Computed values

HSE06@PBE gives α-quartz silica (+2.4% biaxial strain in the (0001) plane, other dimensions held) a calculated smallest direct gap of 7.851 eV. In experiments on unstrained SiO2 (P42/mnm), the optical gap is 8.75 eV (single crystal, 290 K, optical absorption threshold).
DFT-PBE predicts that ZrTi3O8 [Cmmm] (+1.5% shear strain between [100] and [010]) (remark: doubtful) has an electron effective mass of 0.95 mₑ.
DFT-PBEsol predicts that AuO7SbV2 [C2] (+1.5% biaxial strain in the (001) plane) has an a-axis length of 7.461 angstrom, a unit-cell parameter b of 8.854 angstrom, a c of 5.171 angstrom, a theoretical density of 5.321 g/cc, a mean NN distance of 1.766 angstrom and a min. Au–1NN distance of 2.010 angstrom.
DFT-PBEsol gives AlCdGaS4 [I-4] (remark: doubtful) a min. Ga–1NN distance of 2.304 angstrom and a distance from Ga to its farthest first-shell neighbor of 2.304 angstrom.